First-principles data

* Mn$_{4}$Si$_{2}$Y [Cmmm, No. 65]: r2SCAN density of states N(E) averaged over approximately E$_{F}$ ± 0.4 eV 0.620 states/eV per atom
* Al$_{2}$CoRu [Pmm2, No. 25], neutral C at an interstitial site ($\mathrm{C_{i}}$), relative to the pure elements, supercell of 24 atoms: OFR2 (remark: doubtful: it includes the strain energy of another functional's geometry) energy of formation 1.80 eV
* BaMg$_{2}$Si$_{2}$ [I4/mmm, No. 139], Li incorporated on the Mg sublattice (LiMg), on 1 of 10 sublattice sites: OFR2 density of states N(E) averaged over approximately E$_{F}$ ± 0.4 eV 0.248 states/eV per atom
* AuGe$_{4}$Pt$_{3}$Sr$_{2}$ [P$\bar{4}$m2, No. 115], Ag incorporated on the Au sublattice (AgAu), on 1 of 4 sublattice sites: r2SCAN unit cell dimension a 4.472 angstrom, unit-cell parameter c 10.04 angstrom, mean distance between the dopant and its 4 nearest neighbours 2.636 angstrom, ΔV$_{atom}$/V$_{atom}$ 0.032 %
* scheelite-type ScVO4 [I41/a]: PBEsol0 computed widest gap in the density of states around E$_{F}$ 4.691 eV, computed energy of the lowest unoccupied state relative to the highest occupied state 4.691 eV; vs experiment: ScVO4 (I41/amd): optical gap = 3.49 eV (77 K, lowest band of the luminescence excitation spectrum)
* Cu$_{4}$GeLa$_{2}$P$_{2}$Sb [I2$_{1}$2$_{1}$2$_{1}$, No. 24]: LDA density of states N(E) averaged over approximately E$_{F}$ ± 0.4 eV 0.222 states/eV per atom
* Co$_{4}$Fe$_{4}$GeSi$_{3}$ [Pm, No. 6]: r2SCAN E$_{f}$ -0.20 eV/atom
* Ti2MoGa2 [P4/mbm], (101) surface, 12.1 Å film: PBEsol density of states N(E) averaged over approximately E$_{F}$ ± 0.2 eV 0.721 states/eV per atom
* FeCo2Pt5Ni2 [P4/mmm]: PBEsol compression modulus 249 GPa
* Fe$_{4}$MnTi [F$\bar{4}$3m, No. 216], neutral vacancy on the Ti sublattice (VTi), 24-atom host supercell: PBEsol (remark: doubtful) mean outward displacement of first-shell atoms from the defect site -0.015 angstrom, maximum host-atom displacement Δr$_{max}$ 0.035 angstrom
* CoNiPt2Se8 [P1]: SOGGA (remark: doubtful: it includes the strain energy of another functional's geometry) mixing enthalpy with respect to P1 CoPtSe$_{4}$ and P1 NiPtSe$_{4}$ -3.711 meV per atom
* WZ AsGa, Mo incorporated on the Ga sublattice (MoGa), on 1 of 18 sublattice sites: HSE06 ΔE$_{sub}$ 3.10 eV
* melilite-type CoGe$_{2}$O$_{7}$Sr$_{2}$: PBEsol+DMFT maximum long-time d-shell magnetic moment in the paramagnetic phase 2.871 μB, largest unscreened (instantaneous) d-shell local moment 2.894 μB
* AsBiNi$_{4}$Sb$_{2}$Zr$_{3}$ [I222, No. 23]: HSE06 cell volume per atom 19.5 Å^3/atom
* CsHgRbTe [F$\bar{4}$3m, No. 216], As incorporated on the Te sublattice (AsTe), on 1 of 8 sublattice sites: HSE06 (remark: doubtful: differences from other cells or methods may come from unequal k-meshes, smearings or other settings) maximum spin magnetic moment on a single atom 0.337 μB
* Hf$_{2}$MoS$_{8}$Sn [C2/m, No. 12], neutral Li at an interstitial site ($\mathrm{Li_{i}}$), relative to the pure elements, supercell of 24 atoms: r2SCAN energy of formation -2.54 eV
* VMn2As [Fm-3m]: LDA density of states N(E) averaged over approximately E$_{F}$ ± 0.4 eV 0.589 states/eV per atom
* Mg10Ag12CdPb [C2/m]: HSE06 E$_{f}$ -0.20 eV/atom
* GaMg$_{3}$ [Pmmn, No. 59], Al incorporated on the Ga sublattice (AlGa), on 1 of 8 sublattice sites: r2SCAN+D3(BJ)-ATM ΔE$_{sub}$ 0.39 eV
* RhTa$_{5}$ [Cmmm, No. 65], (010) face, slab thickness = 20.3 Å: MS-PBEl density of states N(E) averaged over approximately E$_{F}$ ± 0.2 eV 0.858 states/eV per atom
* TiIr2 [Cmmm], (100) surface, 7.7 Å film: r2SCAN γ$_{surf}$ 3.18 J m-2
* Sr2HfBiO6 [P2_1/c], (010) surface, 6.0 Å film: PBEsol (remark: doubtful: a missing or small moment may come from starting with too little spin, or none) work function φ 4.97 eV
* HgMgTe$_{5}$Zn$_{3}$ [Cm, No. 8], neutral Mg-on-Zn antisite defect (MgZn) (site 3 of 3), relative to the pure elements, supercell of 30 atoms: PET-OMAD-S (machine-learned potential) energy of formation -0.82 eV
* In$_{3}$Ir [Pnma, No. 62], (100) face, slab thickness = 7.5 Å: PBEsol work function φ 4.11 eV